Formula; Space group; System; Method; Remark; Result; measured
ThAl₃; No. 194; -; DFT-r2SCAN; -; "density ρ 6.13 g/cm³; atomisation energy per atom 4.61 eV/atom; Fermi-level density of states 0.551 per eV per atom"; "density = 6.14 g/cm³ (hexagonal, powder, experimental density; X-ray density is identical)"
CsTcCl₅; No. 59; -; r²SCAN+rVV10; -; total magnetic moment per atom 0.00 μB per atom; -
Mn₆Zn₂CN; No. 123; -; DFT-r2SCAN; the magnetic order is undecided; total magnetic moment per atom 0.58 μB per atom; -
MnCoP; No. 216; -; DFT-r2SCAN; -; "density ρ 6.27 g/cm³; signed distance to the hull of all other phases (positive above) 255 meV per atom; atomisation energy per atom 4.17 eV/atom; Fermi-level density of states 0.51 per eV per atom"; -
Fe₉Si₃O₁₆; No. 5; -; DFT-r2SCAN; -; total magnetic moment per atom 1.00 μB per atom; -
CsTl₂ScCl₆; No. 216; -; r²SCAN+rVV10; -; "density ρ 4.12 g/cm³; signed distance to the hull of all other phases (positive above) 65 meV per atom; atomisation energy per atom 3.71 eV/atom"; -
PmMg₁₄SnBi₉; No. 2; compare: mixture; DFT-PBEsol; 4f levels left out; "V_0 (PBEsol) 30.64 Å³ per atom; PBEsol formation energy -0.229 eV/atom"; -
D022 VPt₃; No. 139; -; DFT-r2SCAN; -; "max. atomic moment 1.36 μ_B; μ_0M 0.00 T; absolute spin polarisation at the Fermi level 0.0 %; lowest energy among non-FM spin configurations, referenced to FM -21 meV per magnetic atom"; "saturation moment per atom = 0.025 μB (4.2 K, high-field magnetization to 150 kOe); VPt3 (phase not stated): ordered moment = 1 μB (for V, 1.7 K, atomically ordered)"
CsKPt; No. 62; -; DFT-r2SCAN; -; calculated VBM–CBM gap 1.74 eV; -
UPtAs; P63/mmc; -; DFT-r2SCAN; -; "density ρ 13.36 g/cm³; atomisation energy per atom 5.67 eV/atom; Fermi-level density of states 0.527 per eV per atom"; -
NaGa₃O₂F₆; No. 164; -; r²SCAN0; -; atomic volume 12.3 Å³ per atom; -
zircon-type gadolinium vanadate; -; metal: Li, role: anode; DFT-r2SCAN; -; "mean discharge potential against lithium with a lower cut-off of 0.05 V 0.93 V; lithium storage capacity with a lower cutoff voltage of 0.05 V 492 mAh/g; relative volume change upon reaction with lithium down to 0.05 V 36 %"; -
NdAc; No. 123; -; DFT-r2SCAN; -; Nd d-state contribution to DOS(E_F) 1.1 per eV per Nd atom; -
KCu₂F₅; No. 139; -; DFT-r2SCAN; -; atomic volume 13.1 Å³ per atom; -
ThMn6Sn6; P6/mmm; -; r²SCAN+rVV10; -; "max. atomic moment 3.74 μ_B; μ_0M 0.00 T; absolute spin polarisation at the Fermi level 0.0 %; lowest energy among non-FM spin configurations, referenced to FM -17 meV per magnetic atom"; -
I₃Br₂Cl; No. 63; -; r²SCAN+rVV10; -; atomic volume 35.6 Å³ per atom; -
MnFeO₃(OH); No. 12; -; r²SCAN+rVV10; -; "modulus of rigidity 124 GPa; E-modulus 308 GPa"; -
PtAl₃; No. 223; -; DFT-PBE; -; total magnetic moment per atom 0.00 μB per atom; -
antifluorite potassium hexachlororhenate; No. 225; -; DFT-PBE; -; "density ρ 3.11 g/cm³; signed distance to the hull of all other phases (positive above) -65 meV per atom; atomisation energy per atom 3.35 eV/atom"; density = 3.34 g/cm³ (298 K)
VFeRu₂; No. 225; -; DFT-PBE; -; formation energy per atom -0.09 eV/atom; -
SrYbGa₄; No. 191; -; DFT-r2SCAN; -; atomic volume 23.5 Å³ per atom; -
Zn3FeSe4; Cm; -; DFT-r2SCAN; -; total magnetic moment per atom 0.00 μB per atom; -
(PH₄)(PO₂F₂); No. 67; -; r²SCAN+rVV10; -; formation energy per atom -1.34 eV/atom; -
zinc-blende magnesium sulfide; -; -; DD-RSH-CAM; -; calculated VBM–CBM gap 5.61 eV; -